PET-OMat-S (machine-learned potential) run on UAg2Si2 (I4/mmm) finished: volume = 18.4 A^3/atom
PET-OMat-S (machine-learned potential) run on MoCoGe (P63/mmc), at 6 GPa finished: volume = 13.0 A^3/atom
PBEsol run on tetragonal ordered In0.875Ga0.125Sb (P-4m2), [110] axis strained uniaxially by -1.6% finished: volume = 33.8 A^3/atom
rev-vdW-DF2 run on trigonal PoBiBr (P3m1), [11-20] axis strained uniaxially by +2% finished: volume = 36.0 A^3/atom
HISS run on rhombohedral GaB4NP4 (R3m) finished: volume = 11.8 A^3/atom
PET-MAD-S 1.6 (machine-learned potential) run on CrB-type NbB (Cmcm), biaxial ε_∥ = +3%, (010) plane finished: volume = 12.0 A^3/atom [measured: unstrained NbB (Cmcm): volume = 11.39 Å³/atom (diffraction)]
r2SCAN run on monoclinic ZrMoSn2S8 (C2/m) finished: volume = 23.3 A^3/atom
r2SCAN run on monoclinic Na2ScTiO4 (P2/m) finished: volume = 11.2 A^3/atom
PET-OMat-S (machine-learned potential) run on rhombohedral Pb4SnSe3Te2 (R-3m) finished: volume = 31.6 A^3/atom
LDA run on tetragonal V2Fe (I4/mmm) finished: volume = 11.5 A^3/atom
PET-OMat-S (machine-learned potential) run on Sr2LiZn2Sb3 (P63/mmc), at 0.5 GPa finished: volume = 27.7 A^3/atom
PBEsol run on orthorhombic HfZrV6Ge4 (Amm2), biaxial ε_∥ = -1.2%, (001) plane finished: volume = 14.8 A^3/atom